Simulation summary

We ran mBJ on ordered Sc0.25Ga0.25Al0.5N (space group Pm, No. 6) (-1.5% biaxial (100) strain at constant perpendicular cell length) and found that its calculated smallest valence-to-conduction band gap at the same k-point is 4.646 eV. We ran DSH on Ba3CaTa2O9 (space group P-3m1, No. 164) (shear strain of +4.5% between the [1-100] and [11-20] directions) and found that its calculated smallest valence-to-conduction band gap at the same k-point is 6.263 eV. We ran DFT-LDA on GeSi5 (space group I-4m2, No. 119) (-2% axial strain in the [110] direction) and found that its calculated smallest valence-to-conduction band gap at the same k-point is 0.450 eV. When Sr3N2 (space group R-3c, No. 167) is calculated with r²SCAN, the calculated smallest valence-to-conduction band gap at the same k-point is 0.680 eV. When ordered Mg0.25Hg0.75O (space group Cmcm, No. 63) is calculated with DD-RSH-CAM, the calculated smallest valence-to-conduction band gap at the same k-point is 1.913 eV. When ordered Ge0.125Si0.875 (space group Cmm2, No. 35) (in the SnSi7 lattice) is calculated with MVS, the calculated smallest valence-to-conduction band gap at the same k-point is 0.708 eV. When Ti3N4 (space group C2/m, No. 12) is calculated with HSE, the calculated smallest valence-to-conduction band gap at the same k-point is 1.292 eV. We ran HLE17 on Al3NP2 (space group Imm2, No. 44) and found that its calculated smallest valence-to-conduction band gap at the same k-point is 1.328 eV. We ran r²SCAN on Sn2Pb3Se6 (space group C2, No. 5) and found that its calculated smallest valence-to-conduction band gap at the same k-point is 0.471 eV. When In2S3 (β, tetragonal, spinel type, I41/amd) is measured, the smallest direct gap is 2.03 eV. When In2S3 (space group R-3c, No. 167) is calculated with evGW0@r2SCAN, the calculated smallest valence-to-conduction band gap at the same k-point is 1.716 eV. When PbCdSn2S4 (space group C2/m, No. 12) is calculated with HSE, the calculated smallest valence-to-conduction band gap at the same k-point is 1.438 eV. We ran MS-PBEl on Mg4Sb2O (space group I4/mmm, No. 139) (in the Mg4Bi2O lattice) and found that its calculated smallest valence-to-conduction band gap at the same k-point is 0.903 eV. When GaBr2I (space group P-1, No. 2) is calculated with HSE06+D3, the calculated smallest valence-to-conduction band gap at the same k-point is 4.116 eV. We ran MGGAC on ScIn2N3 (space group P3m1, No. 156) and found that its calculated smallest valence-to-conduction band gap at the same k-point is 1.186 eV. When ordered Cd0.25Zn0.75S0.5Se0.5 (space group Cmm2, No. 35) is calculated with DFT-LDA, the calculated smallest valence-to-conduction band gap at the same k-point is 1.069 eV. When CaInGeH (space group P3m1, No. 156) is calculated with LDA (VWN), the calculated smallest valence-to-conduction band gap at the same k-point is 0.906 eV. As measured, In0.5Al0.5P (zincblende random alloy, F-43m) has a smallest direct gap of 2.6 eV (film, low-temperature optical absorption). When InAlP2 (space group P3m1) (-2.25% uniaxial strain along [0001], other dimensions held) is calculated with WC, the calculated smallest valence-to-conduction band gap at the same k-point is 1.544 eV. In the lab, unstrained CdGa2S4 (thiogallate, I-4) shows a smallest direct gap of 3.25 eV (300 K, forbidden transition, optical). We ran HSE on CdGa2S4 (space group I-4) (on the lattice of CoGa2S4) and found that its calculated smallest valence-to-conduction band gap at the same k-point is 3.442 eV. We ran MGGAC on rhombohedral Al4C3 and found that its calculated smallest valence-to-conduction band gap at the same k-point is 2.729 eV. As measured, unstrained Ba2ScSbO6 (Fm-3m) has a band gap of 4.2 eV (powder, diffuse reflectance). When Ba2ScSbO6 (space group Fm-3m) (+0.75% biaxial strain in the (001) plane) is calculated with optB88-vdW, the calculated smallest valence-to-conduction band gap at the same k-point is 2.697 eV. We ran DD-RSH-CAM on GaSeBr (space group P21/m) and found that its calculated smallest valence-to-conduction band gap at the same k-point is 4.092 eV. When orthorhombic CsPbBr3 (-2.4% axial strain in the [100] direction) is calculated with r2SCANh+SOC, the calculated smallest valence-to-conduction band gap at the same k-point is 3.388 eV. When Sr2NF (space group R-3m, No. 166) is calculated with HSE, the calculated smallest valence-to-conduction band gap at the same k-point is 2.685 eV. When ordered BaS0.2Se0.8 (space group Immm, No. 71) (+0.8% axial strain in the [010] direction) is calculated with r2SCAN+D3(BJ)+SOC, the calculated smallest valence-to-conduction band gap at the same k-point is 2.449 eV. We ran EV93 on RbLaSSe (space group R3m, No. 160) (in the CsLaSSe lattice) and found that its calculated smallest valence-to-conduction band gap at the same k-point is 3.104 eV. When AlInWO6 (space group P312) (-1% biaxial strain in the (10-10) plane) is calculated with r²SCAN, the calculated smallest valence-to-conduction band gap at the same k-point is 3.010 eV. Experiment gives unstrained HfO2 (phase not stated) a smallest direct gap of 5.9 eV. When HfO2 (space group P42/nmc, No. 137) (shear strain of +3.6% between the [001] and [110] directions) is calculated with HSE, the calculated smallest valence-to-conduction band gap at the same k-point is 6.449 eV, the energy relative to the unstrained structure is 1.019 meV atom⁻¹ and the shear stress component is 0.823 GPa. When InGa2Te2Se (space group Cm, No. 8) (ε_biax = -3% in the (001) plane) is calculated with HISS+SOC, the calculated smallest valence-to-conduction band gap at the same k-point is 2.013 eV. When HfSeTe (space group P3m1, No. 156) is calculated with HSE (remark: doubtful), the calculated smallest valence-to-conduction band gap at the same k-point is 1.352 eV. When RhAsS (space group P213, No. 198) is calculated with HSE, the calculated smallest valence-to-conduction band gap at the same k-point is 2.269 eV. In the lab, MgGeP2 (sphalerite, F-43m) shows a band gap of 2.0 eV. We ran DSH on MgGeP2 (space group I-42d) and found that its calculated smallest valence-to-conduction band gap at the same k-point is 2.175 eV. When SrLa2S2F4 (space group I4/mmm, No. 139) is calculated with HISS, the calculated smallest valence-to-conduction band gap at the same k-point is 3.135 eV.